Within r²SCAN, Nb7 V2 (space group C2/m, #12) (under an applied pressure of 2 GPa) is found to have a unit-cell parameter a of 13.41 Å, a lattice parameter b of 4.531 Å, a lattice constant c of 5.350 Å, a ρ<sub>calc</sub> of 8.246 g/cm3, a mean nearest-neighbour distance of 2.751 Å and a ⟨d⟩ from the V site to its 8 NNs of 2.781 Å.
Within r²SCAN+rVV10, GeSb4S7 (space group P-3m1) (+1.5% biaxial strain in the (0001) plane) is found to have a unit-cell parameter a of 3.933 Å, a lattice constant c of 21.36 Å, a ρ<sub>calc</sub> of 4.551 g/cm3, a mean nearest-neighbour distance of 2.702 Å, a minimum first-shell distance around S of 2.667 Å and a d<sub>max</sub> from S to its first coordination shell of 2.900 Å.
Within GGA-PBEsol, CrNi6Sb (space group P4/mmm) (+1.6% uniaxial strain along [110]) is found to have a unit-cell parameter a of 3.627 Å, a lattice constant c of 7.080 Å, a ρ<sub>calc</sub> of 9.377 g/cm3, a mean nearest-neighbour distance of 2.480 Å, a minimum first-shell distance around Sb of 2.543 Å and a d<sub>max</sub> from Sb to its first coordination shell of 2.612 Å.
In5 Li1 S4 Se4 (space group P-42m, #111) (-2% uniaxial deformation along [110]) was studied in r²SCAN, where its unit-cell parameter a equals 5.637 Å, its lattice constant c equals 11.75 Å, its ρ<sub>calc</sub> equals 4.560 g/cm3, its mean nearest-neighbour distance equals 2.497 Å, its minimum first-shell distance around Li equals 2.444 Å and its d<sub>max</sub> from Li to its first coordination shell equals 2.444 Å.
NaBrF2 (space group R-3m) (at 5 GPa) was studied in HSE, where its unit-cell parameter a equals 3.563 Å, its lattice constant c equals 17.62 Å, its ρ<sub>calc</sub> equals 3.622 g/cm3, its mean nearest-neighbour distance equals 2.037 Å, its minimum first-shell distance around F equals 1.957 Å and its d<sub>max</sub> from F to its first coordination shell equals 1.957 Å.
C2 Ga1 Ni1 V4 (space group P-6m2, #187) was studied in r²SCAN, where its unit-cell parameter a equals 2.883 Å, its lattice constant c equals 12.54 Å, its ρ<sub>calc</sub> equals 6.552 g/cm3 and its mean nearest-neighbour distance equals 2.159 Å.
Within r²SCAN, O8 Ta2 Ti1 Zr1 (space group P2/m, #10) (under an applied pressure of 7.5 GPa) is found to have a unit-cell parameter a of 4.752 Å, a lattice parameter b of 3.088 Å, a lattice constant c of 9.425 Å, a ρ<sub>calc</sub> of 7.550 g/cm3, a mean nearest-neighbour distance of 1.996 Å and a ⟨d⟩ from the Zr site to its 6 NNs of 2.073 Å.
Within r²SCAN+D3(BJ), C<sub>4</sub>H<sub>5</sub>F<sub>2</sub>NO<sub>2</sub> (space group P2<sub>1</sub>/c, #14) (under an applied pressure of 1.5 GPa) is found to have a unit-cell parameter a of 8.967 Å, a lattice parameter b of 5.010 Å, a lattice constant c of 10.27 Å, a ρ<sub>calc</sub> of 1.981 g/cm3, a mean nearest-neighbour distance of 1.176 Å and a minimum first-shell distance around C of 1.084 Å. Experiment gives C4H5F2NO2 (P21/c) a = 9.27, b = 5.338, c = 10.816 Å (single crystal, 293 K, single-crystal X-ray diffraction, on the paper's own axes).
Within HSE, SrTa4O11 (space group P6322) (at 12 GPa) is found to have a unit-cell parameter a of 6.118 Å, a lattice constant c of 12.16 Å, a ρ<sub>calc</sub> of 8.321 g/cm3, a mean nearest-neighbour distance of 1.986 Å, a minimum first-shell distance around O of 1.936 Å and a d<sub>max</sub> from O to its first coordination shell of 2.013 Å. Experiment gives SrTa4O11 (P6322) at ambient pressure a = 6.254, c = 12.332 Å (295 K, diffraction).
Within HSE06+D3, Hf4 S3 Se7 Sn1 (space group P3m1, #156) (-1.6% uniaxial deformation along [1-100]) is found to have a unit-cell parameter a of 3.670 Å, a lattice constant c of 31.35 Å, a ρ<sub>calc</sub> of 6.663 g/cm3, a mean nearest-neighbour distance of 2.601 Å, a minimum first-shell distance around S of 2.528 Å and a d<sub>max</sub> from S to its first coordination shell of 2.581 Å.
Pt1 Se8 Ti1 Zr2 (space group P2/m, #10) (under an applied pressure of 2 GPa) was studied in r²SCAN+D3(BJ), where its unit-cell parameter a equals 6.218 Å, its lattice parameter b equals 3.681 Å, its lattice constant c equals 11.74 Å, its ρ<sub>calc</sub> equals 6.534 g/cm3, its mean nearest-neighbour distance equals 2.569 Å and its minimum first-shell distance around Zr equals 2.628 Å.
thoreaulite (Ta<sub>2</sub>SnO<sub>6</sub>) ((010) in-plane biaxial strain of -4.5%) was studied in HSE, where its unit-cell parameter a equals 16.50 Å, its lattice parameter b equals 5.050 Å, its lattice constant c equals 5.316 Å, its ρ<sub>calc</sub> equals 8.651 g/cm3, its mean nearest-neighbour distance equals 1.922 Å and its minimum first-shell distance around O equals 1.856 Å.